| compound | symmetry | system | method | remark | result | measured |
|---|---|---|---|---|---|---|
| potassium tetratitanate | C2/m, no. 12 | +1.2% [010] uniaxial strain | DFT-HSE06 | - | a-axis length 18.49 Å; b 3.810 Å; c-axis length 11.97 Å; theoretical density 3.412 g/cm^3; avg. NN distance rNN 1.942 Å; shortest bond length from K to its first coordination sphere 2.698 Å | K2Ti4O9 (C2/m): a = 18.25, b = 3.79, c = 12.01 Å (on the paper's own axes) |
| Cd4Sn4Se7Te | Pmm2, no. 25 | - | DFT-r2SCAN | doubtful: it includes the strain energy of another functional's geometry | E_f -0.4 eV per atom | - |
| W2Ru5Cu | Amm2, no. 38 | - | DFT-HSE06 | - | volume 14 Å³ per atom | - |
| CdTlSbS | R3m | - | DFT-PBEsol | - | N(E) within ~0.2 eV of EF 0.079 states/eV per atom; GH 14.50 GPa; polycrystalline Young's modulus (Hill) 39.17 GPa; stiffness matrix element C11 68.05 GPa; stiffness matrix element C12 35.03 GPa; stiffness matrix element C13 28.49 GPa | - |
| W2Ru3Ni | Cm, no. 8 | -1.2% (100) biaxial strain | DFT-PBEsol | - | N(E) within ~0.2 eV of EF 1.021 states/eV per atom; strain energy Es 4.846 meV atom⁻¹; mean in-plane normal stress in the tension-positive convention -4.758 GPa | - |
| Ta5Ga6 | Cmmm | - | BEEF-vdW | doubtful: it includes the strain energy of another functional's geometry | E_f -0.1 eV per atom | - |
| LiGdSn | P63mc | - | PBE+U | - | theoretical band gap on the k-point mesh, which may exceed the true gap (0 if below 0.1 eV) 0.00 eV | - |
| Cr2FeGaN | P4/mmm, no. 123 | - | DFT-PBEsol | without LO-TO splitting | highest optical phonon frequency at Γ 645 cm⁻¹ | - |